Calculated properties

PBE gives BeCd2ZnSe4 [Pm, No. 6] a volume of 24.8 Å³ per atom. MACE-MPA-0 (machine-learned potential) predicts that xenotime yttrium(III) phosphate has a volume of 12.4 Å³ per atom. Experiment gives YPO4 (I41/amd) a volume of 11.90 Å³/atom (diffraction). rev-vdW-DF2 gives MoSnS2Se2 [P3m1, No. 156] a volume of 21.4 Å³ per atom. PET-MAD-S 1.6 (machine-learned potential) predicts that rutile ruthenia (uniaxial [001] strain of -0.5%) has a volume of 10.4 Å³ per atom. Measurements on unstrained RuO2 (P42/mnm) find a volume of 10.45 Å³/atom (diffraction).